First-principles data

Task: estimate the r²SCAN result for Cu5Hg [Cmmm].
Answer: DOS near E_F (about ±0.2 eV) 0.281 states/eV per atom, Hill-averaged shear modulus G_H 40.34 GPa, E_Hill 110.5 GPa, Poisson's ratio ν_H in the Hill approximation 0.369, longitudinal wave speed c_L in a polycrystal 4.199 km s⁻¹ and isotropic aggregate V_S 1.913 km s⁻¹

Q: What does WC give for Ag2GeS3 [P1] (remark: doubtful: it includes the strain energy of another functional's geometry)?
A: The relative energy vs. Imm2 ordering is 99.01 meV/atom.

Task: estimate the HSE06@PBE result for BiNaS2 [I4_1/amd] (-0.5% [110] uniaxial strain).
Answer: computed minimum vertical band gap 1.256 eV
In experiments on BiNaS2 (alloy, Fm-3m), the band gap is 1.4 eV (nanostructure, optical absorption).

Q: What does r²SCAN give for PdRh5Ti2 [I4/mmm]?
A: The average volume per atom is 14.1 Å³/atom.